First-principles data

When CrAsO3 (Pnma) is calculated with r2SCAN+U (remark: the magnetic order is undecided), the net moment is 0.60 μB/atom.
When Sr2Ti3O8 (C2/m) is calculated with DFT (r2SCAN), the net moment is 0.00 μB/atom.
We ran r2SCAN+rVV10 on TlFeBr3 (Pnma) and found that its net moment is 0.00 μB/atom.
We ran DFT-PBE on Ag2O (Fd-3m) and found that its net moment is 0.15 μB/atom.
When Cs2OsBrClF4 (Fmm2) is calculated with r2SCAN+rVV10, the net moment is 0.00 μB/atom.
We ran r2SCAN+D3 on NbTeI3 (P2/c) and found that its net moment is 0.00 μB/atom.
We ran DFT-PBE on ferroelectric CsH2PO4 and found that its net moment is 0.00 μB/atom.
We ran r2SCAN+rVV10 on Au3ScCl6 (R-3c) and found that its net moment is 0.00 μB/atom.
We ran r2SCAN+rVV10 on KMgInSb2 (Pnma) and found that its net moment is 0.00 μB/atom.
We ran rev-vdW-DF2 on Bi2OS2 (P4/nmm) and found that its net moment is 0.00 μB/atom.
We ran r2SCAN+D4 on AcOBr (P4/nmm) and found that its net moment is 0.00 μB/atom.
We ran r2SCAN+U+rVV10 on FeCl2 (Cmc21) and found that its net moment is 1.33 μB/atom. Experimentally, FeCl2 (R-3m) has a saturation moment per atom of 1.467 μB (single crystal, in a saturating field, 4.2 K, saturation magnetisation above the metamagnetic transition).